Computed values

SevenNet-l3i5 (machine-learned potential) run on Li₆AsO₅I [F4̄3m, No. 216] finished: volume = 12.6 Å^3/atom
DFT (r2SCAN) run on YCuP2 [I-4m2] finished: volume = 17.6 Å^3/atom [measured: YCuP2 (Cmme): volume 17.13 Å³/atom (diffraction)]
AM05 run on Hf₂GeN [P6₃/mmc, No. 194] finished: volume = 14.8 Å^3/atom
DFT (r2SCAN) run on YCo₄Ga [F4̄3m, No. 216] finished: volume = 14.0 Å^3/atom
r2SCAN-L run on beta-tungsten monoboride [Cmcm, No. 63], uniaxially strained by +1.2% along [010] finished: volume = 10.5 Å^3/atom [measured: unstrained WB (I41/amd): volume 10.27 Å³/atom (diffraction)]
optB88-vdW run on chalcopyrite Ga₀.₅Al₀.₅As finished: volume = 23.8 Å^3/atom
PET-MAD-S 1.6+D3(BJ) (machine-learned potential) run on hexagonal lanthanum oxide, uniaxially strained by +1.5% along [11̄00] finished: volume = 16.1 Å^3/atom [measured: unstrained La2O3 (Ia-3): volume 18.62 Å³/atom (diffraction)]
EAM (force field) run on CuAl [P4₂/mmc, No. 131] finished: volume = 14.5 Å^3/atom [measured: CuAl (C2/m): volume 14.03 Å³/atom (diffraction)]
GFN1-xTB (tight binding) run on GeBi2Se4 [R-3m], at 1 GPa finished: volume = 23.5 Å^3/atom
r2SCAN+D3(BJ)-ATM run on ordered Cd₀.₂₅Hg₀.₂₅Zn₀.₅O [R3m, No. 160] finished: volume = 14.0 Å^3/atom
PET-OMat-S (machine-learned potential) run on CoSn2 [I4/mcm] finished: volume = 18.6 Å^3/atom [measured: volume 18.42 Å³/atom (diffraction)]
DFT (PBEsol) run on AcRhH₆ [R3̄m, No. 166], under biaxial strain of -2% in the (0001) plane finished: volume = 9.4 Å^3/atom
DFT (r2SCAN) run on KLuSe₂ [P3̄m1, No. 164], under biaxial strain of -1% in the (101̄0) plane finished: volume = 27.8 Å^3/atom
hybrid DFT (HSE06) run on LaRh₂PdB [P4/mmm, No. 123] finished: volume = 15.6 Å^3/atom
DFT (PBEsol) run on rocksalt zinc telluride finished: volume = 22.6 Å^3/atom [measured: ZnTe (F-43m): volume 28.22 Å³/atom (diffraction)]
DFT (r2SCAN) run on SiGe₅ [P6₃mc, No. 186] finished: volume = 22.3 Å^3/atom
PET-OMat-S (machine-learned potential) run on anhydrite (calcium sulfate) [Cmcm, No. 63], uniaxially strained by -1.6% along [100] finished: volume = 13.1 Å^3/atom [measured: unstrained CaSO4 (Cmcm): volume 12.63 Å³/atom (diffraction)]
DFT (r2SCAN) run on MgCdZn2S4 [Cm] finished: volume = 21.7 Å^3/atom
GFN1-xTB (tight binding) run on ordered Ga₀.₂₅Al₀.₇₅Sb₀.₂₅As₀.₇₅ [R3m, No. 160], uniaxially strained by -2.4% along [11̄00] finished: volume = 22.9 Å^3/atom
CHGNet 0.3.0 (machine-learned potential) run on Ti₃Al (trititanium aluminide) [I4/mmm, No. 139] finished: volume = 16.9 Å^3/atom [measured: Ti3Al (P63/mmc): volume 16.72 Å³/atom (300 K, diffraction)]
MACE-MPA-0 (machine-learned potential) run on hexagonal FeGe [P6/mmm] finished: volume = 14.2 Å^3/atom [measured: FeGe (P213): volume 12.89 Å³/atom (diffraction)]
r2SCAN+D3(BJ)-ATM run on γ-dicalcium silicate finished: volume = 13.6 Å^3/atom [measured: volume 13.72 Å³/atom (diffraction)]
MACE-MPA-0 (machine-learned potential) run on CdGaAsS [R3m, No. 160] finished: volume = 25.1 Å^3/atom
DFT (PBEsol) run on Cs₂SeI₄ [I4/mmm, No. 139] finished: volume = 49.4 Å^3/atom